Computed values

ZrS2 (R-3m) was studied in r²SCAN+rVV10, where its volume equals 23.1 Å³ per atom.

Zr2WSiGe (P2/m) (superlattice with 4/4 periodicity) was studied in PET-MAD-S 1.6 (machine-learned potential), where its volume equals 17.3 Å³ per atom.

rock-salt ScN was studied in revTPSS, where its volume equals 11.5 Å³ per atom. Measurements on it find a volume of 10.94 Å³/atom (diffraction).

Within HSE06, Cs2HfF4Br2 (C2/m) (remark: doubtful: it relaxed to a cell whose proportions differ from the given one's by over 8%) is found to have a volume of 30.1 Å³ per atom.

Within PBEsol, Cr2Mn3In (P4/mmm) is found to have a volume of 12.2 Å³ per atom.

Cd3Hg3S4Se2 (P1) (superlattice with 1/1 periodicity) was studied in r²SCAN+rVV10, where its volume equals 26.5 Å³ per atom.

Within r2SCAN, AgInSeS (Pm) (superlattice with 1/1 periodicity) is found to have a volume of 26.5 Å³ per atom.

NiAs-type SnCu was studied in HSE06, where its volume equals 18.9 Å³ per atom. When SnCu (P63/mmc) is measured, the volume is 19.33 Å³/atom (diffraction).

Within SevenNet-l3i5 (machine-learned potential), cubic perovskite SrSiO3 is found to have a volume of 10.1 Å³ per atom. As measured, SrSiO3 (C2/c) has a volume of 14.92 Å³/atom (293 K, diffraction).

Hf2FeIr (Fm-3m) was studied in LDA, where its volume equals 15.7 Å³ per atom.

Ir2Co3Ni3 (Pmn21) (2 + 2 superlattice) was studied in PBEsol, where its volume equals 11.5 Å³ per atom.

Within rMS-RPBEl, rock-salt ZrC is found to have a volume of 13.1 Å³ per atom. As measured, it has a volume of 12.98 Å³/atom (298 K, diffraction).